First-principles data

When V2CAs (P63/mmc) is measured, a = 3.111, c = 11.39 Å (293 K, powder XRD). hexagonal V2CAs (space group P6_3/mmc) was studied in r²SCAN+D3, where its lattice parameter along the a axis equals 3.092 angstrom and its c lattice constant equals 11.193 angstrom. Within B3LYP, monoclinic CsInTe2 (space group C2/c) is found to have a formation energy from the elements of -0.95 eV/atom. rhombohedral CuCrO2 (space group R-3m) was studied in RPBE (remark: the highest polar mode's), where its zone-center TO phonon frequency equals 620 cm^-1. Experiment gives YGa2 (P6/mmm) a = 4.2, c = 4.1 Å. hexagonal YGa2 (space group P6/mmm) was studied in BLYP, where its lattice parameter along the a axis equals 4.266 angstrom and its c lattice constant equals 4.220 angstrom. As measured, Mn3Ir (Pm-3m) has an ordered moment of 2.6 μB (L12 (AuCu3 type), for Mn). Within r²SCAN+D3, L12 Mn3Ir is found to have a spin moment at the Mn site of 3.69 μB. Experimentally, MgS (Fm-3m) has a bulk modulus of 78.9 GPa. B1 MgS was studied in vdW-DF3-opt2, where its bulk modulus K equals 78 GPa. In the lab, Pt2Si (I4/mmm) shows a formation enthalpy of -213 kJ/mol, or -0.737 eV/atom (298 K). tetragonal Pt2Si was studied in optB88-vdW, where its formation energy from the elements equals -0.64 eV/atom. In the lab, LaNi12B6 (Cmc21) shows a volume of 10.37 Å³/atom (diffraction). orthorhombic LaNi12B6 (space group Cmc2_1) was studied in r²SCAN+D3, where its cell volume per atom equals 10.0 A^3/atom.